[rev-vdW-DF2] wolframite InTaO4 (P2/c): volume = 12.3 Å^3/atom; vs experimental value: volume 11.98 Å³/atom (diffraction)
[r²SCAN+rVV10] B2 ScRh: heat of formation = -1.06 eV per atom; vs experimental value: formation enthalpy -189 kJ/mol
[revPBE+D3] AlB2-type NbB₂: unit-cell parameter a = 3.068 angstrom, c-axis lattice parameter = 3.271 angstrom; vs experimental value: a = 3.089, c = 3.3 Å (ε, AlB2 type)
[revPBE+D3] altaite (PbTe): volume = 33.4 Å^3/atom; vs experimental value: volume 33.73 Å³/atom (diffraction)
[LDA] B20 OsSi: volume = 13.2 Å^3/atom; vs experimental value: volume 13.22 Å³/atom (diffraction)
[PBE0] γ-CuBr (F-43m): static dielectric constant = 6.5; vs experimental value: static permittivity 8 (ZnS type)
[HSEsol] AgInTe₂ (I-42d, #122): unit-cell parameter a = 6.438 angstrom, c-axis lattice parameter = 12.670 angstrom; vs experimental value: a = 6.42, c = 12.59 Å (chalcopyrite, 298 K)
[r²SCAN0] rock-salt BaO (Fm-3m): elastic stiffness constant C33 = 137 GPa, elastic stiffness constant C44 = 36.1 GPa, elastic stiffness constant C66 = 36.1 GPa; vs experimental value: C44 34 GPa (single crystal, single-crystal ultrasonics)
[BLYP] sphalerite ZnTe (remark: of the electrons alone, at long wavelengths): refractive index = 3.11, birefringence = 0.000; vs experimental value: refractive index 2.79 (at 1000 nm, 298 K)
[r²SCANh] Rb₂CO₃ (P2₁/c, #14): volume = 17.9 Å^3/atom; vs experimental value: volume 17.97 Å³/atom (diffraction)
[vdW-DF3-opt2] Pr₃Ga₃Ge₂O₁₀S₃ (P-62c, #190): heat of formation = -2.26 eV per atom
[G0W0@HSE06] Ba5In4Te4S7 (Imm2), on the r2SCAN+rVV10 structure: calculated energy gap = 2.69 eV; vs experimental value: band gap 2.13 eV (optical absorption edge)
[LDA] BaNd₂Ti₃O₁₀ (P2₁/m, #11) (remark: it relaxed far from the starting structure): volume = 12.5 Å^3/atom; vs experimental value: volume 12.99 Å³/atom (diffraction)
[r²SCAN] CsSc(SeO₃)₂ (Pnma, #62): volume = 17.4 Å^3/atom; vs experimental value: volume 17.12 Å³/atom (298 K, diffraction)
[optB86b-vdW] HgSb4S8 (C2/c): volume = 23.9 Å^3/atom; vs experimental value: volume 24.06 Å³/atom (diffraction)
[B3LYP] InSb-I: compression modulus = 37 GPa; vs experimental value: bulk modulus 47 GPa (zincblende)